First-principles data

* ordered ZnGa₀.₇₅Al₁.₂₅O₄ (P1, No. 1): HSE06 calculated least direct gap 4.11 eV, calculated band gap with spin-orbit coupling 4.11 eV, density 5.23 g/cm³, energy above competing phases 27 meV/atom
* Na2SeS (P-3m1): HSE06 calculated least direct gap 1.79 eV, calculated band gap with spin-orbit coupling 1.69 eV
* Rb₂ZnSe₂ (Ibam, No. 72): HSE06 calculated least direct gap 3.20 eV, calculated band gap with spin-orbit coupling 3.08 eV
* CaHfS₃ (Pnma, No. 62): HSE06 calculated least direct gap 1.49 eV, calculated band gap with spin-orbit coupling 1.49 eV
* RbLiO (P4/nmm): HSE06 calculated least direct gap 3.61 eV
* Hf₂O₃S (P2₁/c, No. 14): HSE06 calculated least direct gap 3.11 eV
* KNb₂Cl₉ (P6₃/mmc, No. 194): HSE06 calculated least direct gap 1.67 eV
* PbSbTeSeI (R3̄m, No. 166): HSE06 calculated least direct gap 0.85 eV
* Ba3SiO (Pnma): HSE06 calculated least direct gap 0.60 eV, calculated band gap with spin-orbit coupling 0.60 eV; vs measured: band gap 0.62 eV (orthorhombic inverse perovskite, ceramic, 300 K, diffuse reflectance)
* AgZnGaTe₃ (Cm, No. 8): HSE06 calculated least direct gap 0.98 eV, calculated band gap with spin-orbit coupling 0.83 eV
* AsS (Pbcn, No. 60): HSE06 calculated least direct gap 1.21 eV, calculated band gap with spin-orbit coupling 1.20 eV; vs measured: AsS (P21/c): band gap 2.4 eV (single crystal, photoconductivity threshold)
* K4CaUSi4O14 (P-4n2): HSE06 calculated least direct gap 4.24 eV, density 3.46 g/cm³, energy above competing phases -13 meV/atom
* K₃GaSiO₅ (Pna2₁, No. 33): HSE06 calculated least direct gap 5.09 eV, calculated band gap with spin-orbit coupling 5.09 eV
* La₃ThO₆I (Cmcm, No. 63): HSE06 calculated least direct gap 3.89 eV
* HfSiS4 (C2/m): HSE06 calculated least direct gap 2.30 eV, calculated band gap with spin-orbit coupling 2.26 eV
* Ti₃Pt₂CuInSn₂ (Imm2, No. 44): HSE06 calculated least direct gap 0.85 eV, calculated band gap with spin-orbit coupling 0.66 eV